| crystal | space group | system | method | volume per atom [Å^3/atom] | measured |
|---|---|---|---|---|---|
| Hf3S4Te2 | C2/m | +2% biaxial strain in the (100) plane | r²SCAN+D3(BJ) | 27.0 | - |
| AlNiCrTi | F-43m, cubic | -2.4% uniaxial strain along [001] | r²SCAN | 13.9 | - |
| Mg2BaSe2S | Imm2, orthorhombic | - | HSE | 25.2 | - |
| Nb3Ti2CN4 | P-6m2, hexagonal | - | MS-PBEl | 10.6 | - |
| Pt6MgAl | Fm-3m | - | mBEEF | 14.3 | - |
| Ba2SiGeSe6 | C2, monoclinic | - | HSE | 30.0 | - |
| 4H-SiC | P63mc | +3% biaxial strain in the (10-10) plane | r²SCAN | 10.9 | unstrained SiC (R3m): volume = 10.33 Å³/atom (diffraction) |
| Co2BaSb2 | I4/mmm, tetragonal | - | PET-OMat-S (machine-learned potential) | 23.5 | - |